anhydrite (calcium sulphate) in Cmcm, no. 63 was studied in PBEsol, where its lattice parameter a equals 6.994 Å, its cell length b equals 6.183 Å, its unit-cell parameter c equals 7.003 Å, its ρ$_{calc}$ equals 2.986 g/cm3, its mean nearest-neighbour (NN) spacing equals 1.627 Å and its shortest center-to-vertex distance in the Ca coordination polyhedron equals 2.339 Å. Experimentally, it has a = 6.992, b = 6.241, c = 7 Å (diffraction, on the paper's own axes) and a density of 3 g/cm³ (anhydrite).

Within PBEsol, HfSiC2 in P3m1 is found to have a lattice parameter a of 3.296 Å, a unit-cell parameter c of 16.50 Å, a ρ$_{calc}$ of 7.397 g/cm3 and a mean nearest-neighbour (NN) spacing of 1.980 Å.